We ran r²SCAN on LiSiB [#216] and found that its compression modulus is 121 GPa.
We ran GGA-PBEsol on Sc₃NbN₄ [#221] and found that its compression modulus is 248 GPa.
We ran r²SCAN on ordered SrMg₂In₀.₅Ga₁.₅N₄ [#10] and found that its compression modulus is 124 GPa.
When MgIr₂P₂ [#154] is calculated with GGA-PBEsol, the compression modulus is 160 GPa.
When TiGe₂O₆ [#65] is calculated with r²SCAN, the compression modulus is 243 GPa.
When ZnTiN2 [I-42d] is calculated with r²SCAN, the compression modulus is 172 GPa.
When Sr₁₈PdTi₆Ge₂O₃₆ [#69] is calculated with r²SCAN, the compression modulus is 136 GPa.
When ThRhSb [F-43m] is calculated with r²SCAN, the compression modulus is 120 GPa.
We ran r²SCAN on aluminum oxide [#164] and found that its compression modulus is 184 GPa. In the lab, Al2O3 (R-3c) shows a bulk modulus of 255 GPa.
When CdAs2 [I4122] is calculated with r2SCAN+rVV10, the compression modulus is 48 GPa.
We ran r2SCAN+rVV10 on CdBe₄Te₅ [#115] and found that its compression modulus is 57 GPa.
We ran r2SCAN+rVV10 on Na6Zn5Mo11N22 [P3m1] and found that its compression modulus is 201 GPa.
When Ni2Pd3O8 [R-3m] is calculated with r2SCAN+U, the compression modulus is 103 GPa.
When RhAsTe [#198] is calculated with r²SCAN, the compression modulus is 129 GPa.
We ran r²SCAN on RhIr₂Sn₃ [#62] and found that its compression modulus is 140 GPa.
When Mg₄Ti₂Ta₃N₉ [#164] is calculated with r²SCAN, the compression modulus is 235 GPa.